{"formula": "NbTaC", "sg": "P3m1", "xc": "r2SCAN meta-GGA", "cell volume per atom [Å3/atom]": 14.0}
{"formula": "Ni3In2S2", "sg": "R-3m", "xc": "DFT (PBEsol)", "cell volume per atom [Å3/atom]": 15.6}
{"formula": "LiMg", "sg": "Cmme", "case": "2 + 2 superlattice", "xc": "r2SCAN meta-GGA", "cell volume per atom [Å3/atom]": 20.7}
{"formula": "zinc-blende AlP", "sg": "F-43m", "xc": "optB86b-vdW", "cell volume per atom [Å3/atom]": 20.7}
{"formula": "rock salt BiSc", "xc": "DFT (PBEsol)", "cell volume per atom [Å3/atom]": 26.2}
{"formula": "CrB-type VB", "xc": "r2SCAN meta-GGA", "cell volume per atom [Å3/atom]": 9.0, "experimental value": "volume 9.43 Å³/atom (diffraction)"}
{"formula": "LaRbO2", "sg": "R-3m", "xc": "LAK", "cell volume per atom [Å3/atom]": 20.2, "experimental value": "volume 19.82 Å³/atom (diffraction)"}
{"formula": "rock salt MgSe", "sg": "Fm-3m", "xc": "r2SCAN meta-GGA", "cell volume per atom [Å3/atom]": 20.5}
{"formula": "K2NiF6", "sg": "Fm-3m", "xc": "PET-OMat-S (machine-learned potential)", "cell volume per atom [Å3/atom]": 15.6}
{"formula": "B3 BeTe", "case": "+0.5% [111] uniaxial strain", "xc": "GFN1-xTB (tight binding)", "cell volume per atom [Å3/atom]": 21.5}
{"formula": "LiNa3Cl4", "sg": "Pm-3m", "xc": "optB88-vdW", "cell volume per atom [Å3/atom]": 20.7}
{"formula": "L11 PtCu", "sg": "R-3m", "case": "+4.5% uniaxial strain along [0001]", "xc": "DFT (PBE)", "cell volume per atom [Å3/atom]": 14.3}
{"formula": "BaMgS2", "sg": "P4/mmm", "xc": "PET-OMAD-S (machine-learned potential)", "cell volume per atom [Å3/atom]": 26.2}
{"formula": "ZnTe", "sg": "F-43m", "case": "biaxial ε∥ = -1%, (110) plane", "xc": "rSCAN", "cell volume per atom [Å3/atom]": 27.9, "experimental value": "unstrained ZnTe (F-43m): volume 28.22 Å³/atom (diffraction)"}
{"formula": "NiSi3P4", "sg": "I-42m", "xc": "DFT (PBE)", "cell volume per atom [Å3/atom]": 17.8, "experimental value": "volume 17.22 Å³/atom (diffraction)"}
{"formula": "zinc-blende GaSb", "sg": "F-43m", "case": "at 3 GPa", "xc": "DFT (PBEsol)", "cell volume per atom [Å3/atom]": 27.1}
{"formula": "AlInN2", "sg": "P3m1", "xc": "DFT (PBEsol)", "cell volume per atom [Å3/atom]": 12.9}
{"formula": "AlInSb2", "sg": "P-4m2", "case": "biaxial ε∥ = -1.5%, (001) plane", "xc": "DFT-LDA", "cell volume per atom [Å3/atom]": 30.8}
{"formula": "AlIn2P3", "sg": "I-4m2", "xc": "PBE+D3", "cell volume per atom [Å3/atom]": 24.1}
{"formula": "BiTlS2", "sg": "R-3m", "case": "4 GPa", "xc": "DFT-LDA", "cell volume per atom [Å3/atom]": 23.6, "experimental value": "BiTlS2 (R-3m) at ambient pressure: volume 26.59 Å³/atom (295 K, diffraction)"}
{"formula": "1T-TiLiS2", "sg": "P-3m1", "xc": "LDA+U", "cell volume per atom [Å3/atom]": 15.2, "experimental value": "volume 16.03 Å³/atom (diffraction)"}
{"formula": "γ-CuI", "sg": "F-43m", "xc": "DFT (PBEsol)", "cell volume per atom [Å3/atom]": 26.2, "experimental value": "volume 29.08 Å³/atom (diffraction)"}
{"formula": "Au", "sg": "Fm-3m", "xc": "DFT (PBEsol)", "cell volume per atom [Å3/atom]": 17.0, "experimental value": "volume 16.88 Å³/atom (293 K, diffraction)"}
{"formula": "Sc2GaAlN4", "sg": "R3m", "xc": "PET-MAD-S 1.6 (machine-learned potential)", "cell volume per atom [Å3/atom]": 10.0}
{"formula": "Li2ClF", "sg": "P4/mmm", "xc": "PET-OMAD-S (machine-learned potential)", "cell volume per atom [Å3/atom]": 12.7}
{"formula": "LiPt7", "sg": "Fm-3m", "xc": "DFT (PBE)", "cell volume per atom [Å3/atom]": 15.1, "experimental value": "volume 14.41 Å³/atom (diffraction)"}
{"formula": "RuV2W", "sg": "Fm-3m", "xc": "DFT (PBEsol)", "cell volume per atom [Å3/atom]": 13.6}
{"formula": "SiGe", "sg": "P-6m2", "case": "+3.6% biaxial strain in the (0001) plane", "xc": "MACE-MPA-0 (machine-learned potential)", "cell volume per atom [Å3/atom]": 23.1}
{"formula": "rock salt NaBr", "case": "-2% [001] uniaxial strain", "xc": "DFT (PBEsol)", "cell volume per atom [Å3/atom]": 25.5, "experimental value": "unstrained NaBr (Fm-3m): volume 26.65 Å³/atom (305 K, diffraction)"}
{"formula": "wurtzite BP", "sg": "P63mc", "xc": "WC", "cell volume per atom [Å3/atom]": 11.7, "experimental value": "BP (F-43m): volume 11.77 Å³/atom (diffraction)"}
{"formula": "D022 Al3Nb", "xc": "r2SCAN meta-GGA", "cell volume per atom [Å3/atom]": 15.8}
{"formula": "bromargyrite (AgBr)", "xc": "GFN1-xTB (tight binding)", "cell volume per atom [Å3/atom]": 25.1, "experimental value": "volume 24.04 Å³/atom (diffraction)"}